Calculations on Mg4NdTe5 in P-6m2, no. 187 with r2SCAN+rVV10 yield a formation energy of -1.12 eV/atom. Calculations on SnCoSc in Pnma, no. 62 with r2SCAN yield a density of 6.65 g/cm³, an energy above competing phases of 15 meV/atom, a cohesive energy of 4.46 eV/atom and a states at Fermi level of 0.32 per eV per atom. With r2SCAN, we obtain for Li2In2SnSi in I-42d a magnetic moment of 0.00 μB/atom. Calculations on Nb3SBr7 in P3m1, no. 156 with r2SCAN yield an electronic permittivity by r2SCAN of 6.28. With r2SCAN+U+rVV10, we obtain for wurtzite MnO a volume of 13.2 Å³/atom. As measured, MnO (P63mc) has a volume of 13.26 Å³/atom (diffraction). With r2SCAN, we obtain for Pt3Na2S4 in Fmmm, no. 69 a volume of 21.1 Å³/atom. With r2SCAN+U, we obtain for Cr2Fe3LiO8 in Imm2, no. 44 a magnetic moment of 0.36 μB/atom. In experiments on Li0.5Fe1.5CrO4 (alloy, spinel), the saturation moment per atom is 0.12 μB (0 K). With the learned potential PET-OMATPES, at its own relaxed structure and not DFT's, we obtain for GdGeBi8 in R-3m, no. 166 a volume in a learned potential, at its own relaxed structure of 33.29 Å³ per atom, a formation energy in a learned potential, at its own relaxed structures of -0.107 eV per atom and an energy above rivals in a learned potential, at its own relaxed structures of 109 meV per atom. Calculations on CsFeSe2 in I-4m2 with HSE06 yield a calculated least direct gap of 1.99 eV. With r2SCAN, we obtain for W a volume of 15.9 Å³/atom. Experiment gives it a volume of 15.85 Å³/atom (diffraction). With r2SCAN, we obtain for MnLi2O3 in Immm, no. 71 a volume of 8.0 Å³/atom. In the lab, MnLi2O3 (C2/m) shows a volume of 8.24 Å³/atom (diffraction). Calculations on CoLiO2 in I41/amd, no. 141 (no spin) with r2SCAN+U yield a formation energy of -1.55 eV/atom. Experimentally, CoLiO2 (R-3m) has a formation enthalpy of -678.1 kJ/mol (powder, 298 K, high-temperature oxide melt drop solution calorimetry). With r2SCAN+U, we obtain for LiMn2F5 in I41/amd a formation energy of -2.92 eV/atom. With r2SCAN+rVV10, we obtain for NaC4PO3 in Aem2, no. 39 a formation energy of -1.22 eV/atom. With r2SCAN+rVV10, we obtain for Ac3SbSe3 in R3c a formation energy of -2.13 eV/atom. Calculations on Ru3ThB2 in P6/mmm, no. 191 with r2SCAN yield a formation energy of -0.55 eV/atom. Calculations on Cr5Cs12O16F7 in R3, no. 146 with r2SCAN+U (remark: the magnetic order is undecided) yield a largest atomic moment of 2.39 μB, a magnetisation of 0.04 T and a lead of parallel spins over the best other order of 0.0 meV per magnetic atom. With r2SCAN, we obtain for Cu2PtPd5 in P4/nmm, no. 129 an energy above competing phases of 16 meV/atom and a states at Fermi level of 0.96 per eV per atom. Calculations on TlF3 in R-3c, no. 167 with the RPA on formation and cohesion (on PBEsol's orbitals) yield a formation energy by the RPA of -1.75 eV per atom and a cohesive energy by the RPA of 2.73 eV per atom. In the lab, TlF3 (Pnma) shows a formation enthalpy of -573.2 kJ/mol (298 K). Calculations on CrMnI4 in P21212, no. 18 with r2SCAN+U+rVV10 yield a calculated band gap of 1.28 eV. With PBE, we obtain for LuSrNaCl6 in P-31c, no. 163 a density of 3.13 g/cm³, an energy above competing phases of 3 meV/atom and a cohesive energy of 3.99 eV/atom. Calculations on PbSc2 in I4/mmm, no. 139 with r2SCAN yield a formation energy of -0.51 eV/atom. Calculations on MnKHCl2 in P4/mmm, no. 123 with r2SCAN+U+rVV10 yield a magnetic moment of 0.00 μB/atom. Calculations on Sr2ZnS3 in Pnma with r2SCAN yield a calculated band gap of 2.80 eV.